Calculated properties

When a neutral Sn vacancy in Zr6AlSn (space group Pm-3) (32-atom cell, from the pure elements) is calculated with r2SCAN meta-GGA, the defect formation enthalpy ΔH<sub>f</sub> is 4.20 eV.
When Pb4SeSTe2 (space group P4/mmm) is calculated with DFT (PBEsol), the ΔH<sub>mix</sub> relative to Pb<sub>2</sub>SeTe (P4/mmm) and Pb<sub>2</sub>STe (P4/mmm) is 1.823 meV per atom.
When Ta5NbC3 (space group Cm) is calculated with r2SCAN meta-GGA, the volume is 13.8 Å3/atom.
When the point defect V<sub>H</sub><sup>0</sup> (site 2 of 2) in KZnLaH<sub>6</sub> (space group P3m1, no. 156) (54-atom cell) is calculated with DFT (PBEsol), the mean outward relaxation of the nearest neighbours around the defect is 0.072 Å and the maximum displacement of a host atom from its unrelaxed position is 0.087 Å.
When the ordered GaAs<sub>0.8</sub>Sb<sub>0.2</sub>(11-20) surface (space group R3m, no. 160) (6.1 Å film) is calculated with DFT (PBEsol), the electron affinity χ is 4.81 eV.
When a neutral Be vacancy in AuBe (space group P213) (32-atom cell, Be-rich) is calculated with DFT (PBEsol), the defect formation enthalpy ΔH<sub>f</sub> is 0.94 eV.
When Au5Ag (space group C2/m) is calculated with DFT-LDA, the calculated band gap E<sub>g</sub> is 0.00 eV.
When K<sub>2</sub>Se<sub>3</sub> (space group Cmc2<sub>1</sub>, no. 36) is calculated with HSE06@PBE, the calculated minimum direct energy gap is 1.408 eV.
When the point defect Si<sub>N</sub> (site 1 of 4) in ordered Ga<sub>0.75</sub>Al<sub>0.25</sub>N (space group P3m1, no. 156) (1 in 16) is calculated with DFT (PBE) (remark: doubtful: it includes the strain energy of another functional's geometry), the energy of substitution is 6.29 eV.
We ran PET-OMat-S (machine-learned potential) on the HfZrNbN<sub>3</sub>(110) surface (space group I4mm, no. 107) (4.5 Å film) and found that its surface energy γ is 1.11 J m⁻².
Experiment gives SnS2 (P-3m1) a formation enthalpy of -153.55 kJ/mol, or -0.53049 eV/atom (298 K). We ran r²SCAN+D3(BJ) on SnS<sub>2</sub> (space group Fd-3m, no. 227) (remark: doubtful: it includes the strain energy of another functional's geometry) and found that its formation energy is -0.58 eV/atom.
Experiment gives YNi2 (Fd-3m) a volume of 15.43 Å³/atom (diffraction). We ran r2SCAN meta-GGA on C15 YNi<sub>2</sub> and found that its volume is 15.1 Å3/atom.
We ran DFT (PBE) on the point defect Sc<sub>Zr</sub> in Ba<sub>2</sub>ZrSnO<sub>6</sub> (space group P4/mmm, no. 123) (1 in 4) and found that its length of lattice vector a is 4.223 Å, its unit-cell edge length c is 8.377 Å, its average distance from the impurity site to the 6 nearest atoms is 2.131 Å and its change in average atomic volume is -0.004 %.
Measurements on Ni3Al (Cu3Au type, Pm-3m) find a band gap of 0 eV (a metal, no gap). We ran r2SCAN meta-GGA on Ni<sub>3</sub>Al (space group Fm-3m, no. 225) and found that its calculated band gap E<sub>g</sub> is 0.00 eV.
We ran PET-OMat-S (machine-learned potential) on the CaF2-type CoSi<sub>2</sub>(110) surface (9.5 Å film) and found that its surface energy γ is 1.64 J m⁻².
When the (100) surface of ThCr2Si2-type BaPd2As2 (space group I4/mmm) (9.0 Å film) is calculated with PW91, the workfunction is 3.50 eV.
When the point defect In<sub>Nb</sub> in ordered Nb<sub>0.25</sub>Ta<sub>0.75</sub>O<sub>2</sub> (space group P4/mmm, no. 123) (1 in 4) is calculated with DFT (PBE), the electronic density of states near the Fermi level (within about 0.4 eV) is 0.369 states/eV per atom.
We ran PET-MAD-S 1.6+D3(BJ) (machine-learned potential) on SnGeS<sub>2</sub>Se<sub>2</sub> (space group Pm, no. 6) and found that its formation energy is -0.36 eV/atom.
We ran DFT (PBEsol) on the point defect Cu<sub>Pd</sub> in Pd (1 in 27) and found that its energy of substitution is -0.25 eV.
When Ba<sub>2</sub>SrCaTi<sub>4</sub>O<sub>12</sub> (space group I4/mmm, no. 139) is calculated with rigid-ion Morse (force field), the G<sub>H</sub> is 88.42 GPa, the Young's modulus (Voigt–Reuss–Hill average) is 225.5 GPa, the highest zone-center phonon frequency of the computed cell is 736.1 1/cm, the Poisson's ratio (Voigt–Reuss–Hill average) is 0.275, the longitudinal wave speed c<sub>L</sub> in a polycrystal is 7.324 km s⁻¹ and the isotropic aggregate V<sub>S</sub> is 4.080 km s⁻¹.
We ran optB88-vdW on the point defect Sb<sub>In</sub> in B1 InN (1 in 16) and found that its electronic density of states near the Fermi level (within about 0.4 eV) is 0.072 states/eV per atom.
We ran DFT (PBE) on InGaSc<sub>2</sub>O<sub>6</sub> (space group Cm, no. 8) and found that its electron effective mass is 0.45 m_e.
We ran DFT (PBE) on the point defect V<sub>Cu</sub><sup>0</sup> in RhCuAl<sub>4</sub> (space group I422, no. 97) (24-atom cell, from the pure elements) and found that its defect formation enthalpy ΔH<sub>f</sub> is 1.09 eV.
When NbW<sub>2</sub>CN<sub>2</sub> (space group P-6m2, no. 187) is calculated with DFT-LDA, the incompressibility is 402 GPa.